ZnCrO4 (Cmcm); r²SCAN+rVV10; static dielectric constant 9.8
BaC$_{4}$O$_{4}$ (I4/mcm); hybrid DFT (HSE06); static dielectric constant 7.8
Tb$_{2}$Mg$_{3}$Si$_{3}$O$_{12}$ (Iba2); DFT (r2SCAN); static dielectric constant 11.3
Li2AlCl5 (P21); r²SCAN+rVV10; static dielectric constant 4.1
TlPSe2S (Immm); r²SCAN+rVV10; static dielectric constant 19.1
Ba(BF4)2 (I4/m); r²SCAN+rVV10; static dielectric constant 3.7
sodium magnesium cobalt hydride (NaMgCoH$_{6}$) (F$\bar{4}$3m); DFT (r2SCAN); static dielectric constant 8.9
rubidium mercury sulfide (Rb$_{2}$HgS$_{2}$) (I4/mmm); r²SCAN+rVV10; static dielectric constant 5.3
rubidium lithium zirconium telluride (Rb$_{2}$Li$_{2}$ZrTe$_{4}$) (Ibam); DFT (r2SCAN); static dielectric constant 8.6
indium gallium sulfide (InGaS$_{2}$) (Pmn2$_{1}$); r²SCAN+rVV10; static dielectric constant 13.7
zirconium chloride (ZrCl$_{4}$) (C2/m); r²SCAN+rVV10; static dielectric constant 21.0
LaOBr (P4/nmm); r²SCAN+D4; static dielectric constant 14.5; vs experiment: LaOBr (tetragonal layered, P4/nmm): static permittivity = 9 (nanostructure, along c, 300 K, Dirac point shift in dual-gated graphene field-effect devices)
rubidium potassium lutetium fluoride (RbKLuF$_{5}$) (C2/m); r²SCAN+rVV10; static dielectric constant 6.2
K$_{3}$MoO$_{3}$F$_{3}$ (R3); DFT (r2SCAN); static dielectric constant 6.6
Na$_{2}$Sr(CO$_{3}$)$_{2}$ (P1); DFT (r2SCAN); static dielectric constant 8.3
2H-WTe$_{2}$; r²SCAN+rVV10; static dielectric constant 15.1